First-principles data

Crystal  Symmetry  Functional  Remark  Result  experiment
PbCu2O2  P21/c  DFT (r2SCAN)  -  density ρ 8.12 g/cc; signed distance to the hull of all other phases (positive above) 27 meV per atom; cohesive energy E_c 4.03 eV per atom  -
K2NaAlF6  Fm-3m  r2SCAN+U  -  cell volume per atom 13.2 Å3/atom  volume = 13.36 Å³/atom (diffraction)
Cu3Zr4  R-3m, no. 166  DFT (r2SCAN)  -  cell volume per atom 18.2 Å3/atom  -
Au2F15V2  P-1, no. 2  r2SCAN+U  the magnetic order is undecided  largest atomic magnetic moment 0.54 μB; magnetisation μ_0M 0.00 T; energetic preference for ferromagnetism over the lowest-lying alternative ordering -1 meV per magnetic atom  -